Calculated properties

PBEsol gives Cu3Au-type TiIr3 (at 10 GPa) a cell volume per atom of 13.7 Å³ per atom. In the lab, TiIr3 (Pm-3m) at ambient pressure shows a volume of 14.36 Å³/atom (diffraction).

SevenNet-0 (machine-learned potential) predicts that Ba3OSe2 (P-3m1, trigonal) has a cell volume per atom of 31.5 Å³ per atom.

r²SCAN+SOC gives CaZn5Te6 (P-31m, trigonal) a cell volume per atom of 25.3 Å³ per atom.

r²SCAN-L gives ScGa3Al2 (P-3m1, trigonal) a cell volume per atom of 17.1 Å³ per atom.

r2SCAN gives MgHgSi2As3P (P1, triclinic) a cell volume per atom of 23.0 Å³ per atom.

PET-MAD-S 1.6+D3(BJ) (machine-learned potential) predicts that ZnBr2 (P-3m1) has a cell volume per atom of 25.0 Å³ per atom. In experiments on ZnBr2 (I41/acd), the volume is 29.42 Å³/atom (diffraction).

r2SCAN gives AlB2N3 (P3m1, trigonal) (+2% biaxial strain in the (11-20) plane) a cell volume per atom of 7.6 Å³ per atom.

MACE-MPA-0+D3(BJ) (machine-learned potential) predicts that Sr3CaSO3 (Amm2, orthorhombic) has a cell volume per atom of 18.5 Å³ per atom.

rMS-RPBEl gives TiTaAgAl (Pmmm) a cell volume per atom of 16.7 Å³ per atom.

PBEsol gives WMo (Fd-3m, cubic) a cell volume per atom of 15.5 Å³ per atom.

PBEsol predicts that InGa2Al2P5 (Cm, monoclinic) has a cell volume per atom of 21.2 Å³ per atom.

MS-B86bl predicts that Ti2AlN (P6_3/mmc, hexagonal) (+1% biaxial strain in the (0001) plane) has a cell volume per atom of 13.4 Å³ per atom.